Q: What does DFT-PBE give for tetragonal Ti2CS2 (I4/mmm) (pressure: 2 GPa)?
A: The calculated band gap is 0.00 eV.

Q: What does RPBE give for tetragonal Ge3C (P-4m2)?
A: The calculated band gap is 0.00 eV.

Task: estimate the LDA (VWN) result for MnFePtCo9 (P3m1) (+2% biaxial strain in the (0001) plane).
Answer: calculated band gap 0.00 eV

Task: estimate the HSE06@PBE result for orthorhombic BaPbSn2O6 (Amm2) (-4.5% biaxial strain parallel to (100), zero out-of-plane strain).
Answer: calculated band gap 3.63 eV

Q: What does PBE+SOC give for Ni2SSe (P-6m2) (at 4.5 GPa)?
A: The calculated band gap is 0.00 eV.

Task: estimate the DFT-HSE06 result for tetragonal bismuth dioxide (P42/mnm).
Answer: calculated band gap 0.00 eV
Experiment gives BiO2 (C2/c) a band gap of 2.0 eV (powder).

Task: estimate the DFT-PBEsol result for tetragonal ZrTiPd2Sn2 (P-4m2) (pressure: 4 GPa).
Answer: calculated band gap 0.52 eV

Task: estimate the HSE06@PBE result for orthorhombic HfSn2SiO8 (Cmmm) (+3% (001) biaxial strain).
Answer: calculated band gap 3.71 eV

Task: estimate the DFT-PBE result for Li2HfWO6 (R3) (-3% uniaxial strain along [0001]).
Answer: calculated band gap 3.13 eV

Task: estimate the SCAN result for trigonal NbSi2C3 (P3m1).
Answer: calculated band gap 0.00 eV

Task: estimate the HSEsol result for K4SbTaO6 (P3).
Answer: calculated band gap 4.08 eV

Q: What does rev-vdW-DF2 give for Si5C4Ge (Imm2) (-2% uniaxial strain along [010])?
A: The calculated band gap is 0.00 eV.